First-principles data

Compound; Symmetry; System; Functional; Result; observed
In3BiTe4 (indium bismuth telluride); Pmmn, No. 59; substitutional Pb on the In site (Pb_In) (site 2 of 2), 1/12 substitution; PBEsol; "lattice parameter along the a axis 6.264 Å; b 12.55 Å; lattice parameter c 6.262 Å; average distance from the dopant site to its 6 nearest neighbors 3.179 Å; relative change in volume per atom 0.872 %"; -
Cu3AsS2Se2; Fmm2; -; r²SCAN; "lattice parameter along the a axis 7.582 Å; b 7.703 Å; lattice parameter c 10.80 Å"; -
AlIn5P3As3; P1, No. 1; substitutional Sb on the P site (Sb_P) (site 3 of 3), 1/6 substitution; r²SCAN; "lattice parameter along the a axis 4.222 Å; b 6.930 Å; lattice parameter c 11.19 Å; average distance from the dopant site to its 4 nearest neighbors 2.716 Å; relative change in volume per atom 2.828 %"; -
CdAg2SiS4; I-42m, No. 121; -; r²SCAN; "lattice parameter along the a axis 5.549 Å; lattice parameter c 11.57 Å; D_calc 4.514 g/cc; ⟨dNN⟩ 2.295 Å; shortest interatomic contact 2.139 Å"; -
Hf3Pd4Bi2Sb2; Fmm2; Sc substituting for Hf (site 2 of 2), 1 in 9; r²SCAN; "lattice parameter along the a axis 8.997 Å; b 8.960 Å; lattice parameter c 12.77 Å; average distance from the dopant site to its 4 nearest neighbors 2.733 Å; relative change in volume per atom 0.152 %"; -
RuIrNi2Al4 intermetallic; R-3m, No. 166; substitutional In on the Ir site (In_Ir), 1/4 substitution; r²SCAN; "lattice parameter along the a axis 4.179 Å; lattice parameter c 20.56 Å; average distance from the dopant site to its 8 nearest neighbors 2.691 Å; relative change in volume per atom 2.528 %"; -
Ti2ZnAl; P4/mmm; -; r²SCAN; "lattice parameter along the a axis 2.812 Å; lattice parameter c 7.882 Å"; -
RbCs2OCl; Cmcm, No. 63; substitutional N on the O site (N_O), 1/6 substitution; r²SCAN; "lattice parameter along the a axis 4.303 Å; b 14.90 Å; lattice parameter c 10.67 Å; average distance from the dopant site to its 6 nearest neighbors 2.986 Å; relative change in volume per atom 1.296 %"; -
Gd4RhIn intermetallic; F-43m, No. 216; substitutional Ga on the In site (Ga_In), 1/4 substitution; PBEsol; "lattice parameter along the a axis 13.50 Å; average distance from the dopant site to its 12 nearest neighbors 3.269 Å; relative change in volume per atom -1.236 %"; -
SrLaVO4 (strontium lanthanum vanadium oxide); Cmcm, No. 63; -; r²SCAN; "lattice parameter along the a axis 5.454 Å; b 12.62 Å; lattice parameter c 5.471 Å; D_calc 6.024 g/cc; ⟨dNN⟩ 2.116 Å; average nearest-neighbor distance around Sr (CN = 9) 2.673 Å"; -
RuIrCu2Al8 intermetallic; C222, No. 21; substitutional Zn on the Al site (Zn_Al) (next to 11 Al, 2 Cu, 1 Ir and 1 Ru), 1/24 substitution; r²SCAN; "lattice parameter along the a axis 5.034 Å; b 8.404 Å; lattice parameter c 8.567 Å; average distance from the dopant site to its 15 nearest neighbors 2.964 Å; relative change in volume per atom 0.124 %"; -
PbScIO6; P312, No. 149; -; r²SCAN; "lattice parameter along the a axis 5.379 Å; lattice parameter c 5.267 Å"; -
Pt5In; P-62m; Fe substituting for Pt (next to 2 In and 10 Pt), 1 in 30; r²SCAN; "lattice parameter along the a axis 4.880 Å; lattice parameter c 4.644 Å; average distance from the dopant site to its 12 nearest neighbors 2.799 Å; relative change in volume per atom -0.151 %"; -
V2W2S5Te3; P3m1, No. 156; -; r2SCAN+D3(BJ); "lattice parameter along the a axis 3.309 Å; lattice parameter c 25.81 Å"; -
Ba2SiSe4; P21/m, No. 11; -; HSE06; "lattice parameter along the a axis 6.991 Å; b 7.068 Å; lattice parameter c 9.220 Å; D_calc 4.756 g/cc; ⟨dNN⟩ 2.549 Å; conventional unit-cell parameter β 108.5 deg"; a = 9.18, b = 7.03, c = 6.87 Å (on the paper's own axes), density 4.9 g/cm³ (monoclinic, calculated from X-ray cell)
Au2AgAlTe4; I-42m; Mn substituting for Au, 1 in 8; r²SCAN; "lattice parameter along the a axis 6.236 Å; lattice parameter c 12.51 Å; average distance from the dopant site to its 4 nearest neighbors 2.711 Å; relative change in volume per atom 0.271 %"; -
La12InSn3; P4/mmm; -; r²SCAN; "lattice parameter along the a axis 5.054 Å; lattice parameter c 20.20 Å"; -
Sr3V2O8; R-3m; Na substituting for V, 1 in 4; r²SCAN; "lattice parameter along the a axis 5.612 Å; lattice parameter c 20.68 Å"; -
KRhO2 (potassium rhodium oxide); R-3m, No. 166; -; HSE06; "lattice parameter along the a axis 3.173 Å; lattice parameter c 17.24 Å"; -
TaNb6MoC4 (tantalum niobium molybdenum carbide); P3m1, No. 156; -; r²SCAN; "lattice parameter along the a axis 3.123 Å; lattice parameter c 19.70 Å"; -
chalcopyrite ZGP; -; substitutional Cu on the Ge site (Cu_Ge), 1/8 substitution; r²SCAN; "lattice parameter along the a axis 5.430 Å; lattice parameter c 10.68 Å; average distance from the dopant site to its 4 nearest neighbors 2.258 Å; relative change in volume per atom -1.059 %"; -
Mg2ZnGa9 intermetallic; P4/mmm, No. 123; substitutional Cd on the Mg site (Cd_Mg), 1/4 substitution; PBEsol; "lattice parameter along the a axis 4.137 Å; lattice parameter c 12.36 Å; average distance from the dopant site to its 12 nearest neighbors 2.957 Å; relative change in volume per atom 1.103 %"; -
Sc4Ir3Ni; I4/mmm; Fe substituting for Ir (site 1 of 2), 1 in 12; r²SCAN; "lattice parameter along the a axis 4.477 Å; lattice parameter c 12.97 Å; average distance from the dopant site to its 8 nearest neighbors 2.723 Å; relative change in volume per atom -0.719 %"; -
BeZnI4; C2; Se substituting for I, 1 in 24; HSE06+D3; "lattice parameter along the a axis 6.085 Å; b 6.389 Å; lattice parameter c 11.80 Å; average distance from the dopant site to its 2 nearest neighbors 2.315 Å; relative change in volume per atom -1.680 %"; -